| formula | symmetry | method | volume [Å³/atom] | experiment |
|---|---|---|---|---|
| Ca2FeCuAs2 | P-6m2 | DFT-r2SCAN | 20.4 | - |
| Zn3TeO6 (zinc orthotellurate) | C2/c | DFT-r2SCAN | 11.5 | - |
| Li2CdSiTe4 | I-42m | r²SCAN+rVV10 | 30.0 | - |
| LaMnNi2 | P2/c | DFT-r2SCAN | 18.5 | - |
| MoGa2Si | C2 | DFT-r2SCAN | 15.8 | - |
| Al2VO4 | C2/m | r²SCAN+U | 9.6 | - |
| Sr2Y2Se5 | P-1 | DFT-r2SCAN | 30.7 | - |
| CoFeSe3 | Pmn21 | r²SCAN+rVV10 | 22.8 | - |
| Fe3Ru3Ag | C2/m | DFT-r2SCAN | 13.5 | - |
| K2TiTaS4 | P63/mmc | DFT-r2SCAN | 20.3 | - |
| SrSnSb2 | P212121 | r²SCAN+rVV10 | 33.8 | - |
| CuNi4Se5 | R3m | r²SCAN+rVV10 | 16.1 | - |
| Sn2VO4 | P42/mbc | DFT-r2SCAN | 14.9 | - |
| Fe3Cu5 | P4/mmm | DFT-r2SCAN | 11.7 | - |
| TmScS3 | Pnma | DFT-r2SCAN | 20.8 | - |
| BaMgSn2Se6 | P21/c | DFT-r2SCAN | 31.6 | - |
| RhO (rhodium monoxide) | R-3m | DFT-r2SCAN | 11.7 | - |
| ZnGaAlAs2S | Imm2 | DFT-HSE06 | 22.0 | - |
| SrInAlO4 | Cmcm | DFT-r2SCAN | 13.3 | - |
| W2AlB2 | Cmmm | DFT-PBEsol | 11.0 | - |
| Cu2CSe3 | P-1 | r²SCAN+rVV10 | 19.1 | - |
| Cu3NiAl4Se8 | P-4 | DFT-r2SCAN | 21.6 | - |
| Mg3Ga2O4 | C2/m | DFT-r2SCAN | 11.3 | - |
| NiS (nickel monosulfide) | P4/nmm | r²SCAN+rVV10 | 16.2 | NiS (R3m): volume 14.02 Å³/atom (diffraction) |